First-principles data

With DFT-r2SCAN, we obtain for Li2SrBr4 (space group C2/m) a volume of 31 Å³ per atom.

With DFT-r2SCAN, we obtain for Sc₆IrO₁₂ (space group R-3) a volume of 11 Å³ per atom.

With DFT-r2SCAN, we obtain for AgTa₄S₈ (space group P6₃/mmc) a volume of 20 Å³ per atom.

With r2SCAN+U, we obtain for CuCo2O4H (space group R-3m) a volume of 9 Å³ per atom.

Experiment gives AgF (Fm-3m) a volume of 14.89 Å³/atom (diffraction). Calculations on AgF (space group Cmcm) with rev-vdW-DF2 yield a volume of 14 Å³ per atom.

When K3VO4 (I-42m) is measured, the volume is 17.82 Å³/atom (diffraction). Calculations on K₃VO₄ (space group Pnma) with DFT-r2SCAN yield a volume of 17 Å³ per atom.

With r2SCAN+rVV10, we obtain for Ca₅Sn₂As₆ (space group Pbam) a volume of 25 Å³ per atom.

With DFT-PBEsol, we obtain for Pt2AlGe (space group P21/c) a volume of 16 Å³ per atom.

Experimentally, YBO3 (Cmcm) has a volume of 10.89 Å³/atom (diffraction). Calculations on YBO₃ (space group R-3c) with DFT-HSE06 yield a volume of 12 Å³ per atom.

Calculations on MgZnAl₂GeTe₃ (space group Pmm2) with DFT-HSE06 yield a volume of 29 Å³ per atom.

In the lab, LiH2AsO4 (Pna21) shows a volume of 11.31 Å³/atom (diffraction). With r2SCAN+D4, we obtain for LiH₂AsO₄ (space group Pna2₁) a volume of 11 Å³ per atom.

Calculations on AgSc₃₁Se₃₂S₁₆ (space group C2/m) with r2SCANh yield a volume of 23 Å³ per atom.

Calculations on NH₄InSeS (space group C2) with r2SCAN+rVV10 yield a volume of 16 Å³ per atom.

Calculations on Ho₁₆Ga₃₁Sb (space group Cm) with DFT-HSE06 yield a volume of 21 Å³ per atom.

Calculations on Mg31Pd2Zr15O64 (space group P1) with DFT-r2SCAN yield a volume of 13 Å³ per atom.

With r2SCAN+rVV10, we obtain for In₃TeSe₂ (space group P6₃cm) a volume of 32 Å³ per atom.

With r2SCANh, we obtain for Sc2Hf3Co3Cu2Ge2Sb3 (space group R3m) a volume of 18 Å³ per atom.

Calculations on Pt3Ag2Au4 (space group C2/m) with r2SCAN+rVV10 yield a volume of 16 Å³ per atom.

Calculations on Pt₄Sn₅ (space group P6₃/mmc) with DFT-r2SCAN yield a volume of 21 Å³ per atom.

With DFT-r2SCAN, we obtain for HoCuZn2O4 (space group P-3m1) a volume of 13 Å³ per atom.

With DFT-HSE06, we obtain for Al₁₁V₄O₂₄ (space group R3) a volume of 9 Å³ per atom.

With DFT-r2SCAN, we obtain for Mg₂FeIr₅B₂ (space group P4/mbm) a volume of 13 Å³ per atom.

Calculations on Ba3TiSnS7 (space group P63) with r2SCAN+rVV10 yield a volume of 28 Å³ per atom.

With DFT-r2SCAN, we obtain for Cu₁₈Co₄Te₁₅ (space group P4mm) a volume of 21 Å³ per atom.

With r2SCAN+rVV10, we obtain for BaPr₂Sc₂O₇ (space group P4₂/mnm) a volume of 14 Å³ per atom.

With r2SCAN+rVV10, we obtain for Li₆Nb₅WOF₃₅ (space group P1) a volume of 12 Å³ per atom.

Calculations on Ba₂SrBeO₄ (space group C2/c) with r2SCAN+rVV10 yield a volume of 16 Å³ per atom.

With DFT-r2SCAN, we obtain for AlB2-type NbB₂ (space group P6/mmm) a volume of 9 Å³ per atom.

Calculations on Mg₂SeS (space group Pmma) with DFT-r2SCAN yield a volume of 23 Å³ per atom.

Calculations on Bi2HgO4 (space group P-1) with r2SCAN+rVV10 yield a volume of 17 Å³ per atom.

With DFT-r2SCAN, we obtain for NaGdI₄ (space group P2/m) a volume of 42 Å³ per atom.

With r2SCAN+rVV10, we obtain for TlSc₂InTe₄ (space group R-3m) a volume of 31 Å³ per atom.